Calculated properties

## γ-Ag₂WO₄ (space group Fd-3m)
r²SCAN+rVV10, corrected for spin-orbit coupling results
formation energy: -1.39 eV/atom
experimental value: Ag2WO4 (phase not stated): formation enthalpy -221.2 kcal/mol (298 K)

## calcite-type NiCO₃
r²SCAN0 results
theoretical least direct gap: 7.19 eV

## FeB-type LaSi
HSEsol results
magnetic moment: 0.00 μB/atom

## SrCu₂O₂ (space group I4₁/amd)
DFT (PBE) results
lattice constant c: 9.815 Å
experimental value: a = 5.48, c = 9.82 Å